Within vdW-DF-C09, hexagonal Hf4MgC2As (space group P-6m2, #187) is found to have a near-Fermi-level density of states (DOS, window half-width ≈ 0.2 eV) of 0.598 states/eV per atom.

trigonal Ta2SnS4Se2 (space group P3m1, #156) (+1.2% equibiaxial strain in (0001)) was studied in OFR2, where its near-Fermi-level density of states (DOS, window half-width ≈ 0.2 eV) equals 0.697 states/eV per atom.

Within TM, orthorhombic LaIrSn2 (space group Cmcm, #63) (constrained to the LaIrGa2 lattice) is found to have a near-Fermi-level density of states (DOS, window half-width ≈ 0.2 eV) of 0.418 states/eV per atom.

Within OFR2, PtCu2Al3 (space group P4/mmm) is found to have a near-Fermi-level density of states (DOS, window half-width ≈ 0.2 eV) of 0.243 states/eV per atom.

Within r2SCAN+D3(BJ), 1T-titanium disulfide (+3% [1-100]/[11-20] shear strain) is found to have a near-Fermi-level density of states (DOS, window half-width ≈ 0.2 eV) of 0.066 states/eV per atom, an E(ε) − E(0) of 3.384 meV/atom and a τ of 1.883 GPa.

Within LDA, tetragonal SbSO (space group I4/mmm, #139) is found to have a near-Fermi-level density of states (DOS, window half-width ≈ 0.2 eV) of 0.106 states/eV per atom.

α-UB2C was studied in PBEsol+U, where its near-Fermi-level density of states (DOS, window half-width ≈ 0.2 eV) equals 1.059 states/eV per atom.

Within PBEsol, tetragonal SrAu2Sn2 (space group P4/nmm, #129) (constrained to the SrAu2Zn2 lattice) (remark: doubtful) is found to have a near-Fermi-level density of states (DOS, window half-width ≈ 0.2 eV) of 0.399 states/eV per atom.

Within LDA+SOC, tetragonal TiRuNi2Ge2 (space group P4mm, #99) is found to have a near-Fermi-level density of states (DOS, window half-width ≈ 0.2 eV) of 1.095 states/eV per atom.

Within r2SCAN+rVV10, hexagonal V2NbSe4Te2 (space group P-6m2, #187) is found to have a near-Fermi-level density of states (DOS, window half-width ≈ 0.2 eV) of 0.358 states/eV per atom, a spin polarization P close to the Fermi level of 33.46 % and a maximum local spin moment of 1.228 Bohr magnetons.

Within r2SCAN+rVV10, Hf3PdO (space group Cmcm) is found to have a near-Fermi-level density of states (DOS, window half-width ≈ 0.2 eV) of 0.516 states/eV per atom.

Co4Ga3Sn (space group P4/mmm) (+0.75% uniaxial strain along [100]) was studied in r2SCAN, where its near-Fermi-level density of states (DOS, window half-width ≈ 0.2 eV) equals 0.575 states/eV per atom, its E(ε) − E(0) equals 0.403 meV/atom and its applied uniaxial stress (σ > 0 for tension) equals 1.440 GPa.

RuPt6Ni (space group P4/mmm) (on the lattice of RuIr6Ni) was studied in SOGGA, where its near-Fermi-level density of states (DOS, window half-width ≈ 0.2 eV) equals 1.470 states/eV per atom and its spin polarization P close to the Fermi level equals -6.09 %.

Within MS1, tetragonal Cu5SnSi (space group P4/mmm, #123) (under uniaxial strain of -2% in the [110] direction) is found to have a near-Fermi-level density of states (DOS, window half-width ≈ 0.2 eV) of 0.278 states/eV per atom.

trigonal NbPtSTe3 (space group P3m1, #156) was studied in LDA (VWN), where its near-Fermi-level density of states (DOS, window half-width ≈ 0.2 eV) equals 0.755 states/eV per atom.

Within LAK, Zr2NiAsP (space group P63/mmc) is found to have a near-Fermi-level density of states (DOS, window half-width ≈ 0.2 eV) of 0.183 states/eV per atom.

NbAu7 (space group Fm-3m) was studied in HISS (remark: doubtful: a missing or small moment may come from starting with too little spin, or none), where its near-Fermi-level density of states (DOS, window half-width ≈ 0.2 eV) equals 0.770 states/eV per atom.

tetragonal AgLi8 (space group I4/mmm, #139) was studied in BEEF-vdW, where its near-Fermi-level density of states (DOS, window half-width ≈ 0.2 eV) equals 0.459 states/eV per atom.

Within PBEsol, monoclinic Cr3Co7 (space group C2/m, #12) (constrained to the Cr3Ir7 lattice) (remark: doubtful) is found to have a near-Fermi-level density of states (DOS, window half-width ≈ 0.2 eV) of 1.817 states/eV per atom, a spin polarization P close to the Fermi level of -28.03 % and a maximum local spin moment of 2.427 Bohr magnetons.

Within PBEsol, hexagonal Hf2Zr2Al3 (space group P6/mmm, #191) is found to have a near-Fermi-level density of states (DOS, window half-width ≈ 0.2 eV) of 0.534 states/eV per atom.

Within PBEsol, monoclinic Ag4Sn (space group C2/m, #12) (+3.6% biaxial (100) strain at constant perpendicular cell length) is found to have a near-Fermi-level density of states (DOS, window half-width ≈ 0.2 eV) of 0.276 states/eV per atom, an E(ε) − E(0) of 28.34 meV/atom and a mean biaxial stress (tension positive) of 6.393 GPa.

Within PBEsol, orthorhombic Ta2SiGe (space group Pmc2_1, #26) is found to have a near-Fermi-level density of states (DOS, window half-width ≈ 0.2 eV) of 0.717 states/eV per atom.

tetragonal Pt2CoAl3 (space group P4/mmm, #123) was studied in r2SCAN-L, where its near-Fermi-level density of states (DOS, window half-width ≈ 0.2 eV) equals 0.556 states/eV per atom.

Within PBEsol, hexagonal titanium diboride (TiB2) (space group P6/mmm, #191) (constrained to the CrB2 lattice) is found to have a near-Fermi-level density of states (DOS, window half-width ≈ 0.2 eV) of 0.089 states/eV per atom, a Hill shear modulus of 367.7 GPa, a VRH Young's modulus of 854.2 GPa, a single-crystal elastic constant C11 of 915.8 GPa, a single-crystal elastic constant C12 of 125.5 GPa and a single-crystal elastic constant C13 of 244.1 GPa. As measured, unstrained TiB2 (P6/mmm) has a shear modulus of 249 GPa (ceramic), a Young's modulus of 510 GPa (fibre, tensile), a C11 of 654.4 GPa (single crystal, 300 K), a C12 of 48 GPa (single crystal, dynamic resonance) and a C13 of 93 GPa (single crystal, dynamic resonance).